{"compound": "Sn4PdNiOs2Ta4", "space_group": "I-4", "method": "r²SCAN", "me* [m_e]": 0.67}
{"compound": "C3H12InN", "space_group": "R3m", "system": "at 3 GPa", "method": "HSE06+D3", "calculated energy band gap [eV]": 6.01}
{"compound": "WMoV9", "space_group": "Cm", "system": "at p = 1.5 GPa", "method": "SG4", "V/N [Å³ per atom]": 13.4}
{"compound": "W3MoN4", "space_group": "Fdd2", "method": "GGA-PBEsol", "V/N [Å³ per atom]": 10.0}
{"compound": "hexagonal close-packed Ta", "method": "EAM (force field)", "remark": "doubtful: it relaxed to a cell whose proportions differ from the given one's by over 8%", "V/N [Å³ per atom]": 17.7, "experimental value": "Ta (P-421m): volume 18.41 Å³/atom (diffraction)"}
{"compound": "Hg3Zr2Hf", "space_group": "I4/mmm", "method": "r²SCAN", "V/N [Å³ per atom]": 21.2}
{"compound": "AlCoRuTa", "space_group": "Pmmm", "method": "PBEsol+DMFT", "largest long-lived d-shell local moment in the paramagnetic state [μB]": 0.438, "largest instantaneous d-shell magnetic moment [μB]": 1.454, "effective mass enhancement": 1.529}
{"compound": "Rh4TiMg3", "space_group": "P4/mmm", "system": "+3.6% [001] uniaxial strain, lateral dimensions fixed", "method": "r²SCAN", "density of states within about 0.2 eV of the Fermi energy [states/eV per atom]": 0.375, "tension-positive uniaxial stress [GPa]": 7.077}
{"compound": "C4H6N6O3", "space_group": "C2/c", "system": "+2.4% biaxial strain in the (001) plane", "method": "HSE06+D3", "calculated direct gap Eg,dir [eV]": 3.645}
{"compound": "C8H4N2S2", "space_group": "P21/c", "system": "at p = 2 GPa", "method": "DD-r2SCANH", "calculated direct gap Eg,dir [eV]": 4.526}
{"compound": "C26H26Br2N2Te3", "space_group": "P-1", "method": "rVV10", "V/N [Å³ per atom]": 11.2}
{"compound": "Hg4S3Se", "space_group": "P-4m2", "method": "Stillinger-Weber (force field)", "bulk modulus K [GPa]": 64}
{"compound": "Bi2Mg2RbCs", "space_group": "P4mm", "method": "mBEEF", "remark": "doubtful: it includes the strain energy of another functional's geometry", "ΔEf [eV per atom]": -0.51}
{"compound": "RuNiAl3", "space_group": "P3m1", "method": "r²SCAN", "crystallographic density Dx [g/cm³]": 5.497, "avg. NN distance rNN [Å]": 2.480, "lattice parameter along the a axis [Å]": 4.087, "lattice constant c [Å]": 5.028, "mean Ru-site bond distance (CN = 11) [Å]": 2.601}
{"compound": "Ga5N2P2Sb", "space_group": "I-4m2", "method": "mBEEF", "remark": "doubtful: it includes the strain energy of another functional's geometry", "ΔEf [eV per atom]": -0.14}
{"compound": "Bi2Si3O9", "space_group": "P63/m", "system": "+1.5% biaxial strain in the (10-10) plane, other dimensions held", "method": "GGA-PBEsol", "harmonic average of the effective mass of holes over crystal directions [m_e]": 2.322, "energy difference ΔE with respect to the unstrained lattice [meV/atom]": 1.995, "mean in-plane stress (negative in compression) [GPa]": 1.896}
{"compound": "TaW3S7Se", "space_group": "P3m1", "method": "LDA", "density of states within about 0.4 eV of the Fermi energy [states/eV per atom]": 0.193}
{"compound": "bcc V", "system": "ε_biax = +1% in the (111) plane", "method": "AM05", "V/N [Å³ per atom]": 13.0, "experimental value": "unstrained V (Im-3m): volume 13.85 Å³/atom (300 K, diffraction)"}
{"compound": "Ga4NP2As", "space_group": "Pmm2", "method": "HSE", "remark": "doubtful", "calculated energy band gap [eV]": 0.32}
{"compound": "TiFePt2", "space_group": "I4/mmm", "method": "PBEsol+SOC", "magnetization M [Bohr magnetons per atom]": 0.61}
{"compound": "WNbTi2C3", "space_group": "Cm", "system": "(001) biaxial strain, ε∥ = +2.4%, ε⊥ = 0", "method": "r²SCAN", "remark": "doubtful: the average over energy may be far from the value at the Fermi level itself, and can even change the other way", "density of states within about 0.2 eV of the Fermi energy [states/eV per atom]": 0.402}
{"compound": "ScCaS2", "space_group": "R-3m", "method": "GGA-PBEsol", "ΔEf [eV per atom]": -2.09}
{"compound": "Al2In2NAs3", "space_group": "Amm2", "method": "r²SCAN", "remark": "doubtful: the average over energy may be far from the value at the Fermi level itself, and can even change the other way", "density of states within about 0.2 eV of the Fermi energy [states/eV per atom]": 0.097}
{"compound": "SnLi3", "space_group": "Fm-3m", "method": "N12-SX", "V/N [Å³ per atom]": 16.9}